First-principles data

Nb5Se4 [I4/m, no. 87], (110) surface plane, 13.9 Å thick layer; HSE03; calculated energy band gap 0.00 eV; vs observed: bulk Nb5Se4 (I4/m): band gap 0 eV (a metal, no gap)
Fr2Ni3Te4 [Fmmm, no. 69]; GGA-PBEsol; CBM effective mass 0.71 mₑ
antifluorite Rb2O, (110) surface plane, 14.2 Å thick layer; HSE06; ionisation energy 2.72 eV
Y3Pd2Zn [P-3m1, no. 164], neutral Y vacancy (next to 4 Pd and 4 Zn), 36-atom cell, chemical potentials of the pure elements; r²SCAN+SOC; formation energy E_f 1.86 eV
Co4Cu, slab cut parallel to the (110) plane, ~12 Å slab cut parallel to the {210} planes of the cubic parent structure; GGA-PBEsol; work function φ 4.45 eV
La2TeH4 [R-3m, no. 166], neutral La vacancy, 49-atom simulation cell; r²SCAN; mean outward relaxation of the nearest neighbours around the defect 0.350 angstrom; maximum host-atom displacement 0.689 angstrom
YTiSi2O7 [C2, no. 5]; GW (G0W0@r²SCAN) (remark: doubtful); calculated widest band gap in the vicinity of the Fermi level 3.431 eV
Mo4Se7S [R3m, no. 160], 2D slab, N = 2 layers; GW (G0W0@r²SCAN); calculated minimum direct band gap 2.025 eV
Ca3STe2 [P63/mmc, no. 194], neutral Te antisite on the S site, 36-atom simulation cell; HSE06; calculated widest band gap in the vicinity of the Fermi level 2.350 eV; calculated highest occupied to lowest unoccupied eigenvalue gap 2.350 eV
L21 TmAg2In, (110) surface plane, 9.7 Å thick layer; GGA-PBEsol; work function φ 3.45 eV
MgB7 [Imma, no. 74], Zn substituting for B (site 1 of 5), on 1 of 28 sublattice sites; GGA-PBEsol; substitution energy E_sub 3.66 eV
Pd6CuIn5 [C2/m, no. 12]; GGA-PBEsol; DOS within ~0.4 eV of E_F 0.377 states/eV per atom
Mg3In2Ga, slab cut parallel to the (010) plane, thickness ≈ 14 Å, indexed as {110} in the underlying tetragonal cell, Pb substituted for the outermost Ga; HISS; calculated energy band gap 0.00 eV
CaLaAgSe3 [Cmcm], neutral Ag-on-La antisite, 36-atom cell, from the pure elements; r²SCAN (remark: doubtful: the cell's symmetry or starting geometry may have kept it from a lower structure); formation energy E_f 6.97 eV
Mn3Al2B2 [Cmmm], (100) surface, 4.3 Å film; HSE06; DOS within ~0.2 eV of E_F 0.254 states/eV per atom; spin polarisation near the Fermi level 33.72 %; maximum site-projected spin moment 4.266 μB
Ru4Ta3NbC6 [P1, no. 1]; HSEsol; calculated energy band gap 0.00 eV